Computed values

Formula; Symmetry; System; Theory; Remark; Calculated band gap [eV]; experiment
BaHgO2; R-3m; -; PBEsol+SOC; -; 2.4; -
cubic diamond (carbon); -; at 12 GPa; r2SCAN; -; 4.4; C (diamond, Fd-3m) at ambient pressure: band gap 5.47 eV (300 K)
Nb2HfCN2; I4/mmm, #139; -; PBEsol; -; 0.0; -
YTiGe; P4/nmm, #129; -; WC; -; 0.0; -
BV2; P-3m1; on the lattice of CV2; LDA; -; 0.0; -
antifluorite dipotassium telluride; -; -2% (001) biaxial strain; PBE; -; 2.2; -
HfSiC2; R3m, #160; +0.5% (0001) biaxial strain; HSE06@PBE; -; 2.1; -
TiNbC2; P4/mmm, #123; superlattice with 1/1 periodicity; WC; -; 0.0; -
TiMoN2; Imm2; -; PBE; -; 0.0; -
LiZnPS4; I-4; -; HSE06; -; 3.8; band gap 3.38 eV (powder, optical gap)
clausthalite (lead monoselenide); -; -; r2SCAN; -; 0.6; band gap 0.26 eV (halite, 298 K)
Mo2RuCu; P4mm, #99; -; LDA; -; 0.0; -
rocksalt lithium hydride; -; -; PBE0@PBE; -; 4.6; -
sodium acid fluoride; R-3m, #166; at 4 GPa; PBE0; -; 10.3; -
ordered Sn0.125Si0.875; P-4m2, #115; -; GFN1-xTB (tight binding); doubtful: the gap is so narrow that the bands may be crossed or inverted; 0.1; -
aluminium antimonide; F-43m, #216; -; HSE06@PBE; -; 1.7; band gap 1.6 eV (300 K)
zinc monoxide; F-43m, #216; [110] axis strained uniaxially by -2.4%; HSE06@PBE; -; 2.4; unstrained ZnO (zinc blende, F-43m): band gap 3.27 eV
zincblende Si0.5Ge0.5; -; +0.5% (001) biaxial strain; BLYP; -; 0.6; Si0.5Ge0.5 (alloy, amorphous): optical gap 1.45 eV (film, hydrogenated a-Si,Ge:H, about 50 at.% Ge, glow discharge, Tauc plot)
C15 LuAl2; -; -; r2SCAN; -; 0.0; band gap 0 eV (a metal, no gap)
stishovite (SiO2); P42/mnm; -2% uniaxial strain along [110]; HSE06@PBE; -; 7.7; unstrained SiO2 (P42/mnm): optical gap 8.75 eV (single crystal, 290 K, optical absorption threshold)
sphalerite-type cadmium(II) telluride; -; -; HSE03; -; 1.3; band gap 1.45 eV (bulk)
WNbCSi; Pmm2, #25; -; r2SCAN; -; 0.0; -
rocksalt sodium bromide; -; at 6 GPa; GW (G0W0@PBE); -; 7.2; NaBr (Fm-3m) at ambient pressure: band gap 7.1 eV
Hf2ZrTaN4; I-4m2, #119; -; WC; -; 0.0; -